Simulation summary

monoclinic LiVO3 [C2/c], +3% strain along the [001] axis, no transverse cell relaxation by PET-MAD-S 1.6 (machine-learned potential) -> E_strain 3.398 meV per atom, applied uniaxial stress (σ > 0 for tension) 3.129 GPa
ScP2S4I [P4/mmm], at p = 1.5 GPa by PBEsol+SOC -> average DOS within approximately ±0.2 eV of the Fermi level 0.286 states/eV per atom
InGaO3 [R32], (0001)-plane biaxial strain: -0.5% by GGA-PBEsol (remark: doubtful) -> directionally averaged hole effective mass (harmonic mean) 2.078 m_0
Ni [Fm-3m] by GGA-PBE -> average DOS within approximately ±0.2 eV of the Fermi level 1.708 states/eV per atom, mean magnitude of the group velocity on the Fermi surface 2.749 10⁵ m/s, degree of spin polarisation around EF -79.62 %, highest spin magnetic moment among all atomic sites 0.606 μ_B; vs experimental value: ordered moment = 0.6 μB (for Ni, reduced to saturation at 0 K)